{"compound": "CSi7", "space_group": "No. 38", "system": "antimony atom occupying a silicon lattice site (site 5 of 5), 1/28 substitution", "method": "DFT (PBE)", "cell length a [Å]": 3.761, "cell parameter along the b axis [Å]": 7.371, "c lattice constant [Å]": 10.44, "doped-site bond distance d_avg, averaged over the 4 nearest neighbours [Å]": 2.616, "volume change per atom [%]": 2.394}
{"compound": "LiNb2O5", "space_group": "No. 59", "method": "DFT (PBEsol)", "cell length a [Å]": 4.051, "cell parameter along the b axis [Å]": 12.12, "c lattice constant [Å]": 3.954, "crystallographic density Dx [g cm⁻³]": 4.668, "mean nearest-neighbour (NN) spacing [Å]": 1.913, "shortest nearest-neighbor distance [Å]": 1.802}
{"compound": "Cu3Sn", "space_group": "No. 194", "method": "DFT (r2SCAN)", "cell length a [Å]": 5.507, "c lattice constant [Å]": 4.276}
{"compound": "Co3Cu2", "space_group": "P-3m1", "system": "Ru substituting for Co (site 2 of 3), 5.56% Ru", "method": "DFT (PBEsol)", "cell length a [Å]": 2.482, "c lattice constant [Å]": 20.31, "doped-site bond distance d_avg, averaged over the 12 nearest neighbours [Å]": 2.479, "volume change per atom [%]": 0.992}
{"compound": "rock-salt CZr", "method": "DFT (PBE)", "cell length a [Å]": 4.710, "measured": "a = 4.696 Å (polycrystal, 97.3% dense, XRD with Si internal standard)"}
{"compound": "VSi2", "space_group": "P3112", "system": "Bi substituting for Si, 1 in 18", "method": "DFT (r2SCAN)", "cell length a [Å]": 4.601, "c lattice constant [Å]": 6.404, "doped-site bond distance d_avg, averaged over the 10 nearest neighbours [Å]": 2.711, "volume change per atom [%]": 4.427}
{"compound": "AlCu2Ni", "space_group": "No. 156", "method": "DFT (PBE)", "cell length a [Å]": 2.662, "c lattice constant [Å]": 8.093, "crystallographic density Dx [g cm⁻³]": 7.114, "mean nearest-neighbour (NN) spacing [Å]": 2.505, "shortest nearest-neighbor distance [Å]": 2.456}
{"compound": "CrN2Ti", "space_group": "No. 123", "method": "DFT (PBE)", "cell length a [Å]": 2.976, "c lattice constant [Å]": 4.179, "crystallographic density Dx [g cm⁻³]": 5.737, "mean nearest-neighbour (NN) spacing [Å]": 2.089, "shortest nearest-neighbor distance [Å]": 2.089}
{"compound": "Mo3W", "space_group": "No. 123", "system": "niobium atom occupying a tungsten lattice site, 12.5% Nb doping, +1.5% biaxial strain in the (001) plane", "method": "DFT (PBEsol)", "cell length a [Å]": 3.181, "c lattice constant [Å]": 6.226, "doped-site bond distance d_avg, averaged over the 8 nearest neighbours [Å]": 2.753, "volume change per atom [%]": 0.149}
{"compound": "HfSi8Ti2Zr", "space_group": "No. 8", "system": "arsenic atom occupying a silicon lattice site (site 5 of 6), 1/16 substitution", "method": "DFT (PBE)", "cell length a [Å]": 7.255, "cell parameter along the b axis [Å]": 7.251, "c lattice constant [Å]": 7.364, "doped-site bond distance d_avg, averaged over the 6 nearest neighbours [Å]": 2.595, "volume change per atom [%]": 1.054}
{"compound": "Al2AsP", "space_group": "No. 6", "method": "DFT (r2SCAN)", "cell length a [Å]": 6.825, "cell parameter along the b axis [Å]": 3.941, "c lattice constant [Å]": 9.650, "conventional-cell β [degrees]": 90.02}
{"compound": "Ge2Sn", "space_group": "No. 156", "method": "DFT (r2SCAN)", "cell length a [Å]": 4.236, "c lattice constant [Å]": 10.38}